Calculated properties

Task: estimate the r2SCAN, of the electrons alone, at long wavelengths result for LiCl in P63mc.
Answer: optical index n 1.546 and optical birefringence 0.008
Experiment gives LiCl (Fm-3m) a refractive index of 1.662 (at 589.3 nm, immersion method).

Task: estimate the r2SCAN, of the electrons alone, at long wavelengths result for rhombohedral lead(II) zirconate in R3m.
Answer: optical index n 2.327 and optical birefringence 0.053
In the lab, PbZrO3 (Pbam) shows a refractive index of 2.2 (at 589 nm, greatest principal value).

Task: estimate the r2SCAN, of the electrons alone, at long wavelengths result for Na$_2$AgAs in Cmcm.
Answer: optical index n 3.083 and optical birefringence 0.919

Q: What does r2SCAN, of the electrons alone, at long wavelengths give for tellurium(IV) oxide in P$\bar{4}$2$_1$m?
A: The optical index n is 2.000 and the optical birefringence is 0.441.
In the lab, TeO2 (phase not stated) shows a refractive index of 2.26 (at 633 nm, circularly polarised light). In the lab, TeO2 (tellurite, Pbca) shows a size of the birefringence of 0.35 (single crystal, at 671 nm).

Task: estimate the r2SCAN, of the electrons alone, at long wavelengths result for delafossite copper scandium oxide in R$\bar{3}$m.
Answer: optical index n 2.347 and optical birefringence 0.190

Task: estimate the r2SCAN, of the electrons alone, at long wavelengths result for NaNdO$_2$ in I4$_1$/amd.
Answer: optical index n 1.912 and optical birefringence 0.015

Q: What does r2SCAN, of the electrons alone, at long wavelengths give for ordered Sr$_{0.75}$Ca$_{0.25}$F$_2$ in Pm$\bar{3}$m?
A: The optical index n is 1.473 and the optical birefringence is 0.000.

Q: What does r2SCAN, of the electrons alone, at long wavelengths give for protoenstatite (magnesium metasilicate)?
A: The optical index n is 1.638 and the optical birefringence is 0.004.
Measurements on it find a size of the birefringence of 0.01 (protoenstatite, at 589 nm). Measurements on MgSiO3 (clinoenstatite) find a refractive index of 1.654 (at 589 nm, single value for biaxial crystal).

Task: estimate the r2SCAN, of the electrons alone, at long wavelengths result for TlLuF$_6$ in R$\bar{3}$.
Answer: optical index n 1.525 and optical birefringence 0.026

Task: estimate the r2SCAN, of the electrons alone, at long wavelengths result for AcBiF$_6$ in Pm$\bar{3}$.
Answer: optical index n 1.880 and optical birefringence 0.000

Q: What does r2SCAN, of the electrons alone, at long wavelengths give for WAsSe in R-3m?
A: The optical index n is 3.864 and the optical birefringence is 1.512.

Q: What does r2SCAN, of the electrons alone, at long wavelengths give for Na3TaO4 in C2/m?
A: The optical index n is 1.635 and the optical birefringence is 0.068.